compound & space group & system & measured & functional & remark & result \\
\hline
Co2P2Zr & I4/mmm & - & - & MACE-MPA-0 (machine-learned potential) & - & polycrystalline shear modulus in the Voigt-Reuss-Hill approximation 79.00 GPa; E_Hill 209.4 GPa; elastic tensor component C11 335.1 GPa; elastic tensor component C12 98.18 GPa; elastic tensor component C13 150.2 GPa; elastic tensor component C33 341.2 GPa \\
CdPbSe4Sn2 & Cccm & - & - & GGA-PBEsol & - & enthalpy of formation -0.46 eV/atom \\
MgCd3STe3 & P3m1 & - & - & GGA-PBEsol & - & average volume per atom 31.2 Å3/atom \\
GeSi15 & Amm2 & neutral silicon vacancy (site 3 of 11), 32-atom simulation cell, Si-rich chemical potentials & - & SevenNet-0 (machine-learned potential) & - & formation energy 2.30 eV \\
AuAl7 & Fm-3m & neutral Al vacancy (next to 10 Al and 2 Au), 64-atom cell, Au-rich & - & HSE06 hybrid DFT & doubtful: it includes the strain energy of another functional's geometry & formation energy 0.41 eV \\
(100) Ba3Ga2Pd2 surface & Immm & 4.3 Å thick film & - & HSE06 hybrid DFT & doubtful: it includes the strain energy of another functional's geometry & γ_surf 0.53 J m⁻² \\
half-Heusler NiSbTm & - & neutral antimony on the nickel site, 24-atom simulation cell, with respect to the elemental phases & - & GGA-PBEsol & - & formation energy 1.85 eV \\
lanthanum disilicate & C2/m & substitutional nitrogen on the oxygen site (site 1 of 3), sublattice concentration 1/21 & - & HSE06 hybrid DFT & - & calculated HOMO-LUMO gap 2.851 eV; total spin magnetic moment of the cell 1 μ_B; maximum local spin moment 0.604 μ_B \\
YbHg & Pm-3m & neutral Yb vacancy, 32-atom cell, Yb-rich & - & PET-OMat-S (machine-learned potential) & - & formation energy 1.33 eV \\
Al3AsSb2 & Cmcm & - & - & rSCAN & - & enthalpy of formation -0.09 eV/atom \\
K2SSb2SeTe2 & P1 & - & - & GGA-PBEsol & - & calculated energy band gap 0.77 eV \\
Cu3Ir4O12 & Im-3 & - & - & optB88-vdW & - & density of electronic states g(E) within roughly 0.4 eV on either side of the Fermi level 0.784 states/eV per atom \\
AlSe & P63mc & sheet, 2 layers & - & DFT-LDA & - & cleavage energy 0.13 J m⁻² \\
AlGaS3 & R32 & substitutional phosphorus on the sulfur site (site 1 of 2), sublattice concentration 1/24 & - & r2SCAN meta-GGA & doubtful & calculated widest DOS gap near the Fermi level EF 0.883 eV \\
(001) Mo3NbV surface & Cmcm & 8.8 Å thick film & - & HSE06 hybrid DFT & doubtful: it includes the strain energy of another functional's geometry & γ_surf 2.94 J m⁻² \\
Au4Ge3MgSr2 & P-4m2 & neutral magnesium on the gold site (site 3 of 3), 30-atom simulation cell, with respect to the elemental phases & - & GGA-PBEsol & - & formation energy 1.39 eV \\
(11-20) Ru4V3Zn surface & R-3m & 6.3 Å thick film & - & r2SCAN meta-GGA & - & γ_surf 2.68 J m⁻² \\
KAlSe2 & C2/c & - & - & MVS & - & threshold energy for strong absorption (10 per micrometer) 4.909 eV; R(589 nm) 11.00 %; real refractive index (589 nm) 1.992; imaginary part of the refractive index at 589 nm 0.000; real refractive index (193 nm) 2.572; imaginary part of the refractive index at 193 nm 1.126 \\
As3Ga3InP & P3m1 & substitutional selenium on the phosphorus site, sublattice concentration 1/4 & - & HSE06 hybrid DFT & - & calculated widest DOS gap near the Fermi level EF 0.510 eV; calculated HOMO-LUMO gap 0.000 eV \\
BaSnO3 & R-3 & (11-20) surface, 11.4 Å film & bulk BaSnO3 (cubic perovskite, Pm-3m): smallest direct gap 3.57 eV (single crystal, 300 K, STEM-EELS) & DFT-LDA & - & calculated minimum direct band gap 2.587 eV \\
Ga7AlP7As & Cm & neutral P vacancy (site 5 of 7), 32-atom cell, from the pure elements & - & GGA-PBEsol & - & formation energy 3.14 eV \\
(010) zinc metatitanate surface & P-1 & 9.7 Å thick film & bulk ZnTiO3 (R-3): band gap 3.1 eV & GGA-PBEsol & - & calculated minimum direct band gap 3.324 eV \\
Ag2Pt & - & (10-11) slab, ≈11-Å-thick layer, film plane {511} in the underlying cubic frame & - & HSE06 hybrid DFT & - & calculated energy band gap 0.00 eV \\
C2InNb4Ni & P-6m2 & - & - & MACE-MPA-0 (machine-learned potential) & - & enthalpy of formation -0.37 eV/atom \\
C6Mn2N6Ru & P-31m & neutral nitrogen vacancy, supercell size: 30 atoms & - & GW (G0W0 from HSE06) & doubtful & calculated widest DOS gap near the Fermi level EF 3.408 eV; calculated HOMO-LUMO gap 3.408 eV \\
C5OZr6 & C2/m & - & - & BEEF-vdW & - & density of electronic states g(E) within roughly 0.4 eV on either side of the Fermi level 0.228 states/eV per atom \\
AsGaIn4P4 & I-4m2 & - & - & HSE06 hybrid DFT & - & calculated energy band gap 1.31 eV \\
LuVO3 & Pnma & (001) surface, 5.1 Å film & - & HSE06 hybrid DFT & - & maximum local spin moment 1.540 μ_B \\
BaGaInMg2 & I4mm & neutral barium on the magnesium site, 25-atom simulation cell, with respect to the elemental phases & - & HSE06 hybrid DFT & doubtful: it includes the strain energy of another functional's geometry & formation energy 1.28 eV \\
BaPbTiNbO6 & I4/mmm & - & - & rMS-RPBEl & - & density of electronic states g(E) within roughly 0.4 eV on either side of the Fermi level 0.240 states/eV per atom \\
YNbSi & I4/mmm & (001) surface, 15.5 Å film & - & vdW-DF-C09 & - & density of electronic states g(E) within roughly 0.2 eV on either side of the Fermi level 0.871 states/eV per atom \\
(100) BiCaLi surface & Pnma & 7.7 Å thick film & - & HSE12s & - & calculated minimum direct band gap 0.939 eV \\